DFT results

We ran mBEEF on BaTiN₂ in I-42d and found that its calculated minimum direct band gap is 2.317 eV.

We ran rVV10 on bcc SF6 in Im-3m (at 8 GPa) and found that its lowest zone-center optical phonon frequency (negative if imaginary) is -110.7 cm⁻¹.

We ran MACE-MPA-0 (machine-learned potential) on AcCuTeO₆ in P312 ([11-20]–[0001] shear strain: +3.6%) (remark: without LO-TO splitting) and found that its top zone-centre optical mode is 649 cm⁻¹.

In experiments on Mg0.5Zn0.5O (alloy), the band gap is 4.5 eV (film, metastable solid solution). We ran MGGAC on ordered Mg₀.₅Zn₀.₅O in R3m (5 GPa) and found that its calculated band gap is 2.44 eV.

When NaLuO₂ in P6₃/mmc is calculated with DFT (PBEsol) (remark: without LO-TO splitting), the top zone-centre optical mode is 504 cm⁻¹.

When ScNbO₄ in C2/c (constrained to the LuNbO₄ lattice) is calculated with DFT (PBEsol), the εs is 39.9.

When Cs₃AgBr₂ in I4/mmm is calculated with MACE-MPA-0 (machine-learned potential), the Voigt–Reuss–Hill shear modulus is 3.33 GPa, the isotropic Young's modulus in the Voigt–Reuss–Hill (VRH) scheme is 8.53 GPa, the C11 is 10.55 GPa, the C12 is 5.39 GPa, the C13 is 2.31 GPa and the C33 is 16.97 GPa.

We ran hybrid DFT (HSE06) on SrMgLa2 in Pmm2 and found that its formation energy per atom is 0.05 eV per atom.

We ran DFT (PBEsol) on CsRbLi4Cl6 in C2/m and found that its formation energy per atom is -1.92 eV per atom.

Experiment gives ZnS0.2Se0.8 (P63mc) a band gap of 2.84 eV (nanostructure, UV-vis absorption edge). When Zn5SSe4 in R3m (+2.4% biaxial strain in the (11-20) plane, other dimensions held) is calculated with hybrid DFT (HSE06), the calculated band gap is 2.24 eV.

We ran DFT (LDA) on Ti₆PdSb in Pm-3 (remark: doubtful: it includes the strain energy of another functional's geometry) and found that its formation energy per atom is -0.42 eV per atom.

When SrS₂ in C2/c is calculated with AFQMC, the cohesive energy Ec is 4.204 eV per atom.

When Sr₂NF in R-3m (constrained to the Ba₂NF lattice) is calculated with DFT (r2SCAN), the calculated minimum direct band gap is 1.480 eV.

We ran vdW-DF2 on Y₆InAgZn₄ in I4/mmm and found that its mean density of states in a window of roughly ±0.4 eV centred on EF is 0.934 states/eV per atom and its ΔH_mix relative to Y₃AgZn₂ (P4/mmm) and Y₃InZn₂ (P4/mmm) is 5.571 meV/atom.

We ran DFT (PBEsol) on Sc₃RuCu₂ in P4/mmm and found that its ρ(300 K) is 14.3 micro-ohm cm.

When MgTlF₃ fluoroperovskite is calculated with PET-MAD-S 1.6 (machine-learned potential), the mean atomic volume is 13.5 Å^3/atom.

We ran DFT (r2SCAN) on ScNiPdIn in F-43m and found that its formation energy per atom is -0.65 eV per atom.

When SrHOI in P6₃mc (6 GPa) is calculated with DFT (PBEsol), the εs is 7.0.

We ran optB86b-vdW on Cu3Pd in R-3m and found that its mean density of states in a window of roughly ±0.2 eV centred on EF is 0.354 states/eV per atom and its average vF is 8.010 10⁵ m/s.

We ran DFT (r2SCAN) on LuScTi₂O₇ in C2 and found that its average electronic part of the relative permittivity is 4.150 and its static refractive index n(0) averaged over directions is 2.037.

When NbPt₆Sn in P4/mmm is calculated with DFT (r2SCAN), the mean density of states in a window of roughly ±0.2 eV centred on EF is 0.597 states/eV per atom.

When Pb₃Sn₂S₅ in R-3m is calculated with DFT (r2SCAN) (remark: doubtful: the gap is so narrow that the bands may be crossed or inverted), the calculated minimum direct band gap is 0.154 eV.

When Hg₂Zn₃CdSe₆ in P1 is calculated with DFT (r2SCAN), the mean atomic volume is 25.8 Å^3/atom.

We ran DFT (PBEsol) on VPbO₂ in R-3m (remark: without LO-TO splitting) and found that its top zone-centre optical mode is 473 cm⁻¹.

When InSnSe3 in P-31m is calculated with rVV10, the C33 is 33.85 GPa, the C44 is 3.02 GPa and the Poisson's ratio (Hill) is 0.347.

We ran PET-OMat-S (machine-learned potential) on V₂Ag₂C in R-3m (remark: without LO-TO splitting) and found that its top zone-centre optical mode is 691 cm⁻¹.

We ran DFT (PBEsol) on Ca4PdPtAu2P4 in Imm2 and found that its B0 is 86 GPa.

When TiNb2C2 in R-3m is calculated with DFT (PBEsol), the formation energy per atom is -0.73 eV per atom.

When MgZn₅S₂Se₂Te₂ in P1 is calculated with DFT (PBEsol) (remark: doubtful), the harmonic mean of the directional hole effective masses is 0.575 m₀.

When GeTiO4 in Cmmm (on the lattice of GeSiO4) is calculated with DFT (r2SCAN), the mean NN distance is 1.817 angstrom and the mean distance d_avg of the 6 nearest atoms from the Ti site is 1.864 angstrom.

We ran MACE-MPA-0 (machine-learned potential) on TaSi₂ in Cmcm (remark: without LO-TO splitting) and found that its top zone-centre optical mode is 423 cm⁻¹.

We ran SCAN on Ti₅AlC₂ in P-6m2 (remark: doubtful: it includes the strain energy of another functional's geometry) and found that its formation energy per atom is -0.68 eV per atom.